Calculated properties

Co(C6H6O2N4S)2(NO3)2 in P-1, no. 2 / r2SCAN meta-GGA / bulk modulus B 12 GPa
LuWO4 in P2/c, no. 13 / r²SCAN+U / bulk modulus B 177 GPa
MgPd7Au4 in P-1, no. 2 / DFT (PBEsol) / bulk modulus B 178 GPa
K2CuNbS4 in Fddd, no. 70 / r²SCAN+rVV10 / bulk modulus B 25 GPa
Mg4Mo2O9 in C2/c, no. 15 / r²SCAN+U / bulk modulus B 156 GPa
WNi8 in I4/mmm, no. 139 / r²SCAN+rVV10 / bulk modulus B 250 GPa
ZrTi2Sb in Cmcm, no. 63 / r2SCAN meta-GGA / bulk modulus B 117 GPa
Ca9Fe2N8 in C2/m, no. 12 / r2SCAN meta-GGA / bulk modulus B 57 GPa
TiTa2Nb2 in R-3m, no. 166 / r2SCAN meta-GGA / bulk modulus B 170 GPa
Hf2Si in I4/mcm, no. 140 / DFT (PBEsol) / bulk modulus B 149 GPa
FePd8 in I4/mmm, no. 139 / r2SCAN meta-GGA / bulk modulus B 186 GPa
BaCuSi2O6 in I4/mmm / r2SCAN meta-GGA / bulk modulus B 86 GPa
Mg5Ta3N8 in R-3m, no. 166 / r2SCAN meta-GGA / bulk modulus B 212 GPa
Pt4Ag7 in Cm / DFT (PBEsol) / bulk modulus B 169 GPa
Ba2Ge in Pnma / r2SCAN meta-GGA / bulk modulus B 24 GPa
Sc3SnB in Pm-3m, no. 221 / r²SCAN+rVV10 / bulk modulus B 90 GPa
Ba2PdSn6 in P-3m1, no. 164 / r2SCAN meta-GGA / bulk modulus B 34 GPa
NaPrTe2 in Fd-3m, no. 227 / r²SCAN+rVV10 / bulk modulus B 33 GPa
Ca10(PO4)6S in P-3, no. 147 / r2SCAN meta-GGA / bulk modulus B 90 GPa
Ni3InGa2 in P6/mmm, no. 191 / r2SCAN meta-GGA / bulk modulus B 137 GPa
Cu2O in Pn-3m / r2SCAN meta-GGA / bulk modulus B 127 GPa [measured: bulk modulus = 111.96 GPa (Cu2O type, adiabatic, Hill average from single-crystal elastic constants, ultrasonic pulse)]
Pd5GaAs in P4/mmm, no. 123 / r2SCAN meta-GGA / bulk modulus B 169 GPa
Nd2BiO2 in I4/mmm, no. 139 / DFT (PBEsol) / bulk modulus B 69 GPa
Sc3AlC4 in Immm, no. 71 / r2SCAN meta-GGA / bulk modulus B 172 GPa
ScCrMn in Amm2 / r2SCAN meta-GGA / bulk modulus B 62 GPa
BaY4Si5O17 in P21/m / r2SCAN meta-GGA / bulk modulus B 118 GPa
NiHf2N2 in P-3m1, no. 164 / r2SCAN meta-GGA / bulk modulus B 137 GPa
SbTe2Se6 in C2/m, no. 12 / r²SCAN+rVV10 / bulk modulus B 31 GPa
Co3Ni in P6_3/mmc, no. 194 / r2SCAN meta-GGA / bulk modulus B 228 GPa
Ca3AlSb3 in Pnma, no. 62 / r²SCAN+rVV10 / bulk modulus B 43 GPa [measured: bulk modulus = 39.1 GPa (polycrystal, 300 K, ultrasonic sound velocities)]
Ag2BeGeSe4 in I-4, no. 82 / r2SCAN meta-GGA / bulk modulus B 59 GPa
Mg5Sn2 in P4_2/mnm, no. 136 / r²SCAN+rVV10 / bulk modulus B 43 GPa